According to HSE06, Cl2F2Mo in P2/c (at p = 4.5 GPa) has a calculated band gap E_g of 1.6 eV.

At the HSE06 level, Br4Na2Pb in Cmmm shows a calculated band gap E_g of 4.1 eV.

Measurements on CdTe (wurtzite, P63mc) find a band gap of 1.53 eV (nanostructure, micro-photoluminescence). At the PBEsol+SOC level, wurtzite CdTe in P63mc shows a calculated band gap E_g of 0.3 eV.

According to r2SCAN, SnGe5Si2 in Cmm2 (+4.5% biaxial strain in the (001) plane) has a calculated band gap E_g of 0.0 eV.

In experiments on unstrained HfSe2 (P-3m1), the band gap is 1.1 eV. According to HSE06+D3, 1T-HfSe2 in P-3m1 (-1.6% uniaxial strain along [1-100]) has a calculated band gap E_g of 1.0 eV.

When GaP (phase not stated) is measured, the band gap is 2.34 eV (0 K value listed with Varshni parameters). At the HSE06 level, gallium phosphide in P42/mnm shows a calculated band gap E_g of 1.9 eV.

According to PBEsol, BIn4P5 in I-4m2 has a calculated band gap E_g of 0.2 eV.

At the HSE06 level, GaNd2Ni2 in Immm shows a calculated band gap E_g of 0.0 eV.

At the r2SCAN level, BGa3P4 in R3m (+2% uniaxial deformation along [0001]) shows a calculated band gap E_g of 1.1 eV.

According to PBEsol+U, O8TiZn6 in Fm-3m has a calculated band gap E_g of 1.7 eV.

At the evGW0@r2SCAN level, Ge3Si in R3m ((0001) in-plane biaxial strain of +2%) shows a calculated band gap E_g of 0.6 eV.

In the lab, unstrained MgO (Fm-3m) shows a band gap of 7.83 eV. According to HSE06, rock-salt magnesium oxide (+2.25% axial strain along [111] at fixed cross-section) has a calculated band gap E_g of 6.3 eV.